Computed values

[r2SCAN] trigonal PbMgS₂ (P3m1), at p = 2 GPa: unit-cell parameter a = 4.013 Å, lattice constant c = 7.721 Å, theoretical density = 4.558 g/cm³, avg. NN distance rNN = 2.512 Å, min. Pb–1NN distance = 2.726 Å, d_max from Pb to its first coordination shell = 2.726 Å
[r2SCAN] monoclinic Cd₂Hg₃ZnS₆ (Cm), at p = 4 GPa: calculated VBM–CBM gap = 0.75 eV
[PET-MAD-S 1.6 (machine-learned potential)] hexagonal Ti₄GaSn (P6̄m2): ΔHf = -0.41 eV per atom
[WC] trigonal SrLaZn₂Si₂ (P3̄m1): mean atomic volume = 22.5 Å^3/atom
[TPSS] cubic PdCu₄Ag (F4̄3m): average DOS within approximately ±0.2 eV of the Fermi level = 0.399 states/eV per atom
[PET-OMat-S (machine-learned potential)] cubic RhGe₂ (Fm3̄m): shear modulus (VRH average) = 12.79 GPa, aggregate Young's modulus Y (VRH) = 37.04 GPa, elastic stiffness coefficient c11 = 137.4 GPa, elastic stiffness coefficient c12 = 109.8 GPa, elastic stiffness coefficient c44 = 12.15 GPa, isotropic Poisson ratio (VRH) = 0.448
[SG4] rhombohedral CaLaPTe (R3m): directionally averaged hole effective mass (harmonic mean) = 0.349 m₀, shear modulus (VRH average) = 32.76 GPa, aggregate Young's modulus Y (VRH) = 82.01 GPa, elastic stiffness coefficient c11 = 99.96 GPa, elastic stiffness coefficient c12 = 30.36 GPa
[r2SCAN] tetragonal Ir₂PdSi₂ (P4/mbm): average DOS within approximately ±0.2 eV of the Fermi level = 0.320 states/eV per atom
[TM] ZrAg3 (Pm-3m), on the lattice of VAg3: calculated VBM–CBM gap = 0.00 eV
[GFN1-xTB (tight binding)] Ti3NiS6 (R-3) (remark: doubtful: it relaxed to a cell whose proportions differ from the given one's by over 8%): mean atomic volume = 17.1 Å^3/atom; vs lab value: volume = 16.95 Å³/atom (diffraction)
[PET-OMat-S+D3(BJ) (machine-learned potential)] monoclinic C₂H₆Hg (P2₁/c), at p = 0.5 GPa: mean atomic volume = 10.2 Å^3/atom
[r2SCAN] hexagonal CsLaS₂ (P6₃/mmc): calculated VBM–CBM gap = 2.93 eV
[GAM] trigonal Mg₃Cd₃S₄Se₂ (P3m1): directionally averaged hole effective mass (harmonic mean) = 0.534 m₀
[r2SCAN] ScRhNiSn (F-43m): average DOS within approximately ±0.2 eV of the Fermi level = 0.665 states/eV per atom, mean magnitude of the group velocity on the Fermi surface = 4.482 10⁵ m/s
[PET-MAD-S 1.6 (machine-learned potential)] triclinic Mg₃HgZn₂S₆ (P1), P1-ordered, unlike-pair fraction 50%: K0 = 63 GPa
[r2SCAN] In6GaP2Sb5 (R3m): theoretical density = 5.361 g/cm³, avg. NN distance rNN = 2.684 Å, unit-cell parameter a = 4.468 Å, lattice constant c = 76.81 Å, P-site bond length averaged over the 4 nearest neighbours = 2.613 Å
[PBEsol] Eu2Au10AlGa (P-4m2), on the lattice of Ca2Au10AlGa: average DOS within approximately ±0.4 eV of the Fermi level = 1.298 states/eV per atom, spin polarization P close to the Fermi level = 72.75 %, largest local spin magnetic moment μ_spin = 6.482 Bohr magnetons
[r2SCAN] rhombohedral Pt₃Te₂ (R32), (112̄0) biaxial strain, ε = +1.5%: lattice constant c = 8.199 Å, theoretical density = 12.93 g/cm³, avg. NN distance rNN = 2.652 Å, min. Te–1NN distance = 2.651 Å, d_max from Te to its first coordination shell = 2.739 Å, lattice strain perpendicular to the (112̄0) planes = -1.489 %
[optB88-vdW] rhombohedral Ti₂V₂C₃N (R3̄m) (remark: doubtful: it includes the strain energy of another functional's geometry): ΔHf = -1.03 eV per atom
[HSE06+BSE] orthorhombic SnClF₃ (Cmcm), at p = 4 GPa: Eb^exc of the direct-exciton ground state = 1.162 eV, E_opt (first bright exciton) = 2.752 eV, RI at 589 nm (incl. excitons) = 1.795
[rev-vdW-DF2] rhombohedral GeAs₂Te₄ (R3̄m), uniaxially strained by +1% along [112̄0]: unit-cell parameter a = 4.130 Å, lattice constant c = 39.41 Å, theoretical density = 6.235 g/cm³, avg. NN distance rNN = 2.902 Å, min. As–1NN distance = 2.856 Å, d_max from As to its first coordination shell = 3.022 Å; vs lab value: unstrained GeAs2Te4 (trigonal, R-3m): a = 4.083, c = 40.38 Å, density = 6.26 g/cm³ (X-ray density)
[evGW0@r2SCAN] trigonal Li₃LaAs₂ (P3̄m1): calculated VBM–CBM gap = 0.82 eV
[HSE06] tetragonal CoPtNi₂Al₄ (I4mm): lowest ω_opt(Γ) (< 0 if imaginary) = 116.6 cm^-1
[r2SCAN] monoclinic La₂V₂Si₃ (C2/m): theoretical density = 4.843 g/cm³, avg. NN distance rNN = 2.600 Å, unit-cell parameter a = 10.42 Å, b = 4.324 Å, lattice constant c = 7.774 Å, angle β between the conventional lattice vectors a and c = 114.8 degrees
[r2SCAN] rhombohedral WTi₂Si₂C₅ (R3m), at p = 10 GPa: mean atomic volume = 11.4 Å^3/atom
[PET-OMat-S (machine-learned potential)] Na2MoF6 (P-31m): lowest ω_opt(Γ) (< 0 if imaginary) = 69.15 cm^-1
[r2SCAN] tetragonal FeCoNi₂ (I4/mmm), (001) biaxial strain, ε = -1.2%: lattice strain perpendicular to the (001) planes = 1.107 %
[PBEsol] tetragonal ordered Mg₀.₅Cd₀.₂₅Hg₀.₂₅Se (I4̄2m): elastic stiffness coefficient c13 = 43.70 GPa, elastic stiffness coefficient c33 = 57.79 GPa, elastic stiffness coefficient c44 = 21.25 GPa, isotropic Poisson ratio (VRH) = 0.365, polycrystalline longitudinal elastic wave velocity vl = 3.662 km/s, isotropic aggregate VS = 1.686 km/s
[HSE06] rhombohedral bismuth(III) telluride (R3̄c) (remark: doubtful: it includes the strain energy of another functional's geometry): ΔHf = -0.16 eV per atom; vs lab value: Bi2Te3 (R-3m): formation enthalpy = -79.1 kJ/mol, or -0.164 eV per atom (at 298 K, by electromotive force measurements)
[MACE-MPA-0 (machine-learned potential)] tetragonal Pt₅PbGe (P4/mmm): K0 = 182 GPa
[r2SCAN+D3(BJ)] trigonal Pt₃TeS₃Se₂ (P3m1), (0001) biaxial strain, ε = -1%: mean atomic volume = 20.1 Å^3/atom
[PBEsol] monoclinic Zr₂IrNiGe₄ (Pm), uniaxially strained by +3% along [001]: mean atomic volume = 17.0 Å^3/atom